Simulation summary

Crystal, Symmetry, Case, lab value, Method, Remark, Result
Pt3Ti, "Pmmn, #59", using the TiAu3 cell parameters, -, DFT-r2SCAN, "doubtful: the average over energy may be far from the value at the Fermi level itself, and can even change the other way", electronic density of states near the Fermi level (within about 0.2 eV) 0.509 states/eV per atom
rock-salt erbium phosphide, -, ε_biax = +1.2% in the (110) plane, "unstrained ErP (Fm-3m): ordered moment 5.7 μB (powder, for Er, neutron diffraction)", DFT-r2SCAN, not the ground state, electronic density of states near the Fermi level (within about 0.2 eV) 1.824 states/eV per atom; ⟨v_F⟩ 0.511 10⁵ m/s; spin polarization P close to the Fermi level -95.19 %; maximum local spin moment 2.878 μB; half-trace of the in-plane stress tensor (compression negative) 2.673 GPa
PbCu2O3, Cmmm, on the lattice of CaCu2O3, -, DFT-r2SCAN, -, electronic density of states near the Fermi level (within about 0.2 eV) 0.333 states/eV per atom
ZrY2O3, "P-3m1, #164", -, -, LAK, -, electronic density of states near the Fermi level (within about 0.2 eV) 0.378 states/eV per atom